{"formula": "Na4InBr5", "sg": "I4/m", "case": "(100) facet, 4.8 Å thick film", "xc": "sX-LDA", "theoretical band gap [eV]": 2.45}
{"formula": "Rb2MgCrH6", "sg": "P-3m1", "xc": "DFT-LDA", "magnetic moment [μB/atom]": 0.20}
{"formula": "SrCoRuGe2", "sg": "I-4m2", "case": "neutral Co monovacancy (V_Co), 25-atom supercell", "xc": "r2SCAN+rVV10", "density of states within about 0.4 eV of the Fermi level [states/eV per atom]": 0.524}
{"formula": "Zr3RhGa5", "sg": "P-62m", "case": "(10-10) facet, 22.9 Å thick film", "xc": "HISS", "remark": "doubtful: it includes the strain energy of another functional's geometry", "surface energy [J/m2]": 1.65}
{"formula": "Sc3HfAl8", "sg": "Cm", "case": "neutral Al monovacancy (V_Al) (site 2 of 4), 36-atom supercell", "xc": "r2SCAN+SOC", "density of states within about 0.4 eV of the Fermi level [states/eV per atom]": 0.541}
{"formula": "Hf2Zr2S5Se3", "sg": "Pm", "case": "neutral S-on-Se antisite (site 3 of 3), 24-atom cell, from the pure elements", "xc": "HSE06+D3(BJ)", "remark": "doubtful: it includes the strain energy of another functional's geometry", "formation energy [eV]": -0.48}
{"formula": "chalcocyanite (copper sulfate)", "experimental value": "ordered moment 1 μB (for Cu, roughly, by neutron diffraction)", "xc": "EV93", "remark": "not the ground state", "largest spin moment on one atom [μB]": 0.688}
{"formula": "Zn6STe5", "sg": "Pm", "case": "substitutional Cu on the Zn site (Cu_Zn) (site 5 of 6), 1 out of 12", "xc": "DFT-LDA", "substitution energy [eV]": 1.00}